Computed values

Task: estimate the HSE06+D3 result for Th3P4-type La₃S₄.
Answer: net spin moment 0.0 Bohr magnetons per atom

Task: estimate the r²SCAN+D4 result for tetragonal Cr₅Ge₃ (chromium germanide) (I4/mcm) (remark: in its own antiferromagnetic order).
Answer: net spin moment 0.0 Bohr magnetons per atom

Q: What does rVV10 give for cubic mercuric fluoride?
A: The enthalpy of formation is -1.5 eV/atom.
Experimentally, HgF2 (Fm-3m) has a formation enthalpy of -422.58 kJ/mol (298 K).

Task: estimate the PBE+D3 result for monoclinic AlO₈Te₂V (P2₁/c).
Answer: volume per atom 13 Å³ per atom
In the lab, it shows a volume of 13.05 Å³/atom (298 K, diffraction).

Q: What does HSEsol give for rock-salt magnesium sulfide (Fm-3m)?
A: The zone-center TO phonon frequency is 245 1/cm.
Measurements on it find a zone-centre TO phonon of 237 cm⁻¹ (NaCl type).

Q: What does optB88-vdW give for tetragonal Zr₂Ga intermetallic (I4/mcm)?
A: The volume per atom is 20 Å³ per atom.
When it is measured, the volume is 20.39 Å³/atom (diffraction).

Task: estimate the r²SCANh result for inverse spinel magnesium ferrite (Imma).
Answer: bulk modulus B 190 GPa
When MgFe2O4 (alloy, Fd-3m) is measured, the bulk modulus is 176.3 GPa (ultrasonics at 300 MPa).

Q: What does vdW-DF-cx give for diaspore (aluminum oxyhydroxide) (Pnma)?
A: The bulk modulus B is 157 GPa.
In experiments on AlO(OH) (Pnma), the bulk modulus is 145.3 GPa (ultrasonics by Haussühl).

Q: What does r²SCAN0 give for orthorhombic B₃Ni₄?
A: The enthalpy of formation is -0.2 eV/atom.
When B3Ni4 (Pnma) is measured, the formation enthalpy is -179.1 kJ/mol (orthorhombic, 298 K).

Task: estimate the r2SCAN result for cubic barium stannate (Pm-3m).
Answer: unit-cell edge length a 4.131 Å
As measured, it has a = 4.117 Å (cubic).

Q: What does HSE06 give for chalcopyrite silver gallium selenide (I-42d) (on the r2SCAN structure)?
A: The calculated Eg (direct) is 1.40 eV.
Experimentally, it has a band gap of 1.83 eV (direct).

Task: estimate the rev-vdW-DF2 result for zinc-blende gallium phosphide (F-43m) (remark: without LO-TO splitting).
Answer: highest Γ-point phonon frequency 349 1/cm
In the lab, it shows a highest zone-centre phonon of 367 cm⁻¹ (zinc blende, Raman spectroscopy).

Task: estimate the AM05 result for fluorite-type cobalt disilicide.
Answer: enthalpy of formation -0.6 eV/atom
In experiments on it, the formation enthalpy is -24.6 kcal/mol, or -0.356 eV/atom (298 K).

Q: What does HSE06 give for Sr3Cu2Sc2O5S2 (I4/mmm) (on the r2SCAN structure)?
A: The calculated Eg (direct) is 3.10 eV.
Measurements on Sr3Cu2Sc2O5S2 (I4/mmm) find a band gap of 3.14 eV (undoped).

Q: What does r²SCAN0 give for pyrite-type manganese ditelluride (remark: in its own antiferromagnetic order)?
A: The net spin moment is 0.0 Bohr magnetons per atom.

Q: What does r²SCAN+D4 give for rhombohedral antimony telluride (R-3m)?
A: The elastic tensor component C33 is 29.3 GPa, the elastic tensor component C44 is 17.6 GPa and the elastic tensor component C66 is 28.1 GPa.

Task: estimate the PBE0 result for spessartine garnet Al₂Mn₃O₁₂Si₃.
Answer: shear modulus (isotropic average) 93.3 GPa, Young's modulus (isotropic average) 238 GPa, Poisson's ratio (polycrystalline average) 0.276, elastic tensor component C11 304 GPa, elastic tensor component C12 113 GPa and elastic tensor component C13 113 GPa
When it is measured, the shear modulus is 96.3 GPa (spessartite, garnet, single crystal, 298 K, 95 mol% spessartite), the Poisson's ratio is 0.274 (garnet, 298 K, Hill average from single-crystal constants, resonance), the C11 is 309.5 GPa (spessartite, garnet, single crystal, 298 K, 95 mol% spessartite) and the C12 is 113.5 GPa (spessartite, garnet, single crystal, 298 K, 95 mol% spessartite).

Q: What does revPBE+D3 give for NZP-type O₁₂P₃RbTi₂?
A: The shear modulus (isotropic average) is 56.0 GPa, the Young's modulus (isotropic average) is 144 GPa, the Poisson's ratio (polycrystalline average) is 0.285, the elastic tensor component C11 is 155 GPa, the elastic tensor component C12 is 61.1 GPa and the elastic tensor component C13 is 97.9 GPa.

Q: What does revPBE give for antifluorite magnesium silicide?
A: The bulk modulus B is 52 GPa.
Experimentally, it has a bulk modulus of 55 GPa.

Task: estimate the r²SCAN+rVV10, corrected for spin-orbit coupling result for LaRu4Sb12 (Im-3).
Answer: enthalpy of formation -0.4 eV/atom

Q: What does PBE give for monoclinic AsCu₄KS₄ (P2₁)?
A: The volume per atom is 20 Å³ per atom.
As measured, it has a volume of 19.65 Å³/atom (293 K, diffraction).

Task: estimate the LDA result for θ-Al₁₃Fe₄ (C2/m).
Answer: volume per atom 14 Å³ per atom

Q: What does r²SCAN+D4 give for rock-salt lead selenide (remark: without LO-TO splitting)?
A: The highest Γ-point phonon frequency is 38 1/cm.
As measured, PbSe (Fm-3m) has a zone-centre TO phonon of 44 cm⁻¹ (NaCl type, 77 K).

Q: What does HSE06+D3 give for orthorhombic Li₂Mo₂O₁₁Se₂ (Pmn2₁)?
A: The calculated band-gap energy is 3.8 eV.

Task: estimate the LDA result for rock-salt niobium nitride.
Answer: shear modulus (isotropic average) 148 GPa, Young's modulus (isotropic average) 390 GPa, Poisson's ratio (polycrystalline average) 0.316, elastic tensor component C11 783 GPa, elastic tensor component C12 138 GPa and elastic tensor component C13 138 GPa
As measured, it has a shear modulus of 165 GPa (Voigt average of elastic constants measured by neutron scattering), a Young's modulus of 400 GPa (sound velocity), a Poisson's ratio of 0.26 (sound velocity), a C11 of 608 GPa (295 K, neutron scattering) and a C12 of 134 GPa (295 K, neutron scattering).

Task: estimate the r2SCAN result for tetragonal thorium oxysulfide (ThOS) (P4/nmm).
Answer: cohesive energy E_coh 7.25 eV/atom

Task: estimate the LDA result for scheelite calcium tungstate (remark: of the electrons alone, at long wavelengths).
Answer: RI 2.02 and birefringence 0.0242
When it is measured, the refractive index is 1.92 (at 430 nm) and the size of the birefringence is 0.016 (scheelite, at 589 nm, natural).

Task: estimate the HSE06 result for CrNaO₆Si₂ pyroxene.
Answer: calculated band-gap energy 4.8 eV

Q: What does vdW-DF-cx give for ferroelectric tin thiohypodiphosphate?
A: The unit-cell edge length a is 6.507 Å, the b-axis lattice constant is 7.406 Å, the c is 11.133 Å and the lattice angle β is 124.32 °.
In the lab, it shows a = 6.529, b = 7.485, c = 11.317 Å (on the paper's own axes).

Q: What does HSEsol give for tetragonal Y₂Fe₁₄B (yttrium iron boride) (P4₂/mnm)?
A: The net spin moment is 2.1 Bohr magnetons per atom.
In experiments on Y2Fe14B (P42/mnm), the saturation moment per atom is 1.74 μB (magnetisation measurement).

Q: What does HSEsol give for half-Heusler BiLaPd?
A: The calculated Eg (direct) is 1.07 eV.

Task: estimate the HSEsol result for Ba2BiFeS5 (Pnma).
Answer: unit-cell edge length a 12.037 Å, b-axis lattice constant 8.835 Å and c 8.802 Å
Experimentally, it has a = 12.121, b = 8.913, c = 8.837 Å (293 K, diffraction, on the paper's own axes).